| Formula | Space group | Case | Functional | Remark | Result | measured |
|---|---|---|---|---|---|---|
| CdZn2SSe2 | Cm | +1% uniaxial strain along [100] | DFT-r2SCAN | - | lowest Γ-point phonon frequency excluding acoustic modes (imaginary reported as negative) 53.80 cm⁻¹; mean high-frequency relative permittivity 6.168; n_avg (long-wavelength limit, mean over directions) 2.484 | - |
| MgCd3Se4 | P-43m, no. 215 | - | DFT-r2SCAN | - | orientation-averaged phonon thermal conductivity at 300 K 5.921 W m⁻¹ K⁻¹; isotopically pure lattice thermal conductivity κ_pure at 300 K, averaged over x, y and z 6.037 W m⁻¹ K⁻¹ | - |
| Tl4InP3S3 | Pmm2, no. 25 | - | DFT-r2SCAN | - | average distance from Tl to its 4 nearest neighbors 2.590 angstrom | - |
| Hf2LiGa | Fm-3m | - | DFT-r2SCAN | - | N(E) within ~0.2 eV of E_F 0.488 states/eV per atom; mean carrier speed at the Fermi energy 3.545 10⁵ m/s; intraband plasma frequency ω_p (isotropic average) 3.513 eV; directionally averaged resistivity–mean free path product 17.95 10⁻¹⁶ Ω m² | - |
| Mg3BN3 | P4/mmm, no. 123 | +0.8% equibiaxial strain in (001) | MS0 | - | cell volume per atom 10.7 Å^3/atom | unstrained Mg3BN3 (P63/mmc): volume 12.46 Å³/atom (diffraction) |
| KErTe2 | R-3m, no. 166 | - | HISS | doubtful | calculated energy band gap 2.29 eV | - |
| Ta2Mo3IrAl2 | P4mm, no. 99 | - | BEEF-vdW | - | cell volume per atom 16.1 Å^3/atom | - |
| Ga5P4Sb | R3m, no. 160 | - | PET-MAD-S 1.6 (machine-learned potential) | - | C44 39.48 GPa; Poisson's ratio from the Hill-averaged bulk and shear moduli 0.246; theoretical Vickers hardness (H_v, empirical model) 6.545 GPa; v_L (polycrystal) 5.328 km/s; transverse sound velocity v_t of the polycrystalline aggregate 3.094 km/s; Debye characteristic temperature from elastic data 365.9 K | - |
| La3LuO6 | P3m1, no. 156 | P = 10 GPa | DFT-HSE06 | - | calculated energy band gap 5.41 eV | - |
| BaPtAl2 | R3m, no. 160 | - | WC | doubtful: it includes the strain energy of another functional's geometry | heat of formation -0.69 eV atom⁻¹ | - |
| α-YC2 | - | -2% equibiaxial strain in (001) | PET-OMat-S (machine-learned potential) | - | cell volume per atom 13.4 Å^3/atom | unstrained YC2 (I4/mmm): volume 13.95 Å³/atom (diffraction) |
| Ga2Al3N5 | R3m, no. 160 | - | MACE-MPA-0 (machine-learned potential) | - | C44 93.47 GPa; Poisson's ratio from the Hill-averaged bulk and shear moduli 0.250; theoretical Vickers hardness (H_v, empirical model) 16.15 GPa; v_L (polycrystal) 8.581 km/s; transverse sound velocity v_t of the polycrystalline aggregate 4.952 km/s; Debye characteristic temperature from elastic data 734.7 K | - |
| SnPbGe2Te6 | P312, no. 149 | ε_biax = +1% in the (0001) plane, all other strains zero | HSE12s+SOC | - | calculated energy band gap 0.00 eV | - |
| NBrCl | P-1, no. 2 | +0.8% equibiaxial strain in (100) | rVV10 | - | cell volume per atom 26.7 Å^3/atom | - |
| Pb3SnSSe3 | Cm, no. 8 | - | DFT-PBEsol | - | lowest Γ-point phonon frequency excluding acoustic modes (imaginary reported as negative) 39.79 cm⁻¹ | - |
| cubic BAs | - | P = 3 GPa | DFT-r2SCAN | - | total (electronic + ionic) dielectric constant 9.3 | - |